Computed values

crystal & space group & case & measured & functional & remark & result \\
\hline
ZrGa2-type TiAl2 & - & -1% uniaxial strain along [010] & unstrained TiAl2 (Cmmm): volume 16.09 Å³/atom (diffraction) & LDA & - & volume per atom 15 Å3/atom \\
indium gallium aluminum antimonide InGa2AlSb4 & Pmm2, orthorhombic & -1.5% uniaxial strain along [100] & - & PBEsol & - & volume per atom 30 Å3/atom \\
ordered Ga0.5Al0.5P & P-4m2, tetragonal & +0.5% biaxial strain in the (001) plane & - & GFN1-xTB (tight binding) & - & volume per atom 22 Å3/atom \\
ZrPt2NiSi4 & Pm & +1.2% uniaxial strain along [001] & - & PBEsol & - & a 5.620 Å; unit-cell edge length b 3.550 Å; lattice parameter c 6.114 Å; calculated density 8.883 g/cm3; mean nearest-neighbour distance 2.426 Å; shortest bond length from Zr to its first coordination sphere 2.576 Å \\
ordered Ba0.75Sr0.25Si2 & Cmmm, orthorhombic & - & - & PBEsol & - & electronic density of states near the Fermi level (within about 0.4 eV) 0.512 states/eV per atom \\
Y2Si2O7 & P21/m & -2% uniaxial strain along [100] & - & PBE & - & m_e* 0.49 m0 \\
ordered Ta0.5Nb0.5C & R-3m, rhombohedral & +1.5% biaxial strain in the (0001) plane & - & PET-MAD-S 1.6 (machine-learned potential) & without LO-TO splitting & top zone-centre optical mode 607 cm-1 \\
Bi1 Ge1 In1 Te4 & - & sheet, +2.4% uniaxial strain along a shortest lattice vector & - & SevenNet-0 (machine-learned potential) & - & energy difference ΔE with respect to the unstrained lattice 0.841 meV/atom; uniaxial stress (tension positive) 0.776 N/m \\
Mo1 Se1 Te1 & P-6m2, hexagonal & - & - & SevenNet-l3i5+D3(BJ) (machine-learned potential) & - & single-crystal elastic constant C44 6.47 GPa \\
yttrium niobium oxide YNbO4 & P-4m2, tetragonal & - & YNbO4 (C2/c): volume 12.22 Å³/atom (diffraction) & LDA & - & volume per atom 11 Å3/atom \\
NiAs-type NbS & P63/mmc & +2% biaxial strain in the (0001) plane & - & r2SCAN & - & (0001) out-of-plane strain -1.479 % \\
Bi1 S3 Sb3 Te3 & - & sheet & - & HSE06 & doubtful & ionization energy 5.3 eV \\
ordered Hf0.5Zr0.5O2 & Pc, monoclinic & -2% uniaxial strain along [010] & - & PBE & - & maximum first-shell Zr–neighbour separation r_max 2.290 Å \\
Mo1 S7 Se1 W3 & P3m1, trigonal & -1% uniaxial strain along [1-100] & - & GFN1-xTB (tight binding) & doubtful & m_e* 1.22 m0 \\
hafnium cobalt boride HfCo3B4 & P6_3/m, hexagonal & - & - & PBE & - & ΔE_f -0.5 eV/atom \\
strontium niobium titanium oxide Sr2NbTiO6 & P4/mmm, tetragonal & +1.6% uniaxial strain along [001] & - & PBE & - & a 3.992 Å; lattice parameter c 8.144 Å; calculated density 5.272 g/cm3; mean nearest-neighbour distance 2.155 Å; shortest bond length from O to its first coordination sphere 1.996 Å; maximum first-shell O–neighbour separation r_max 2.039 Å \\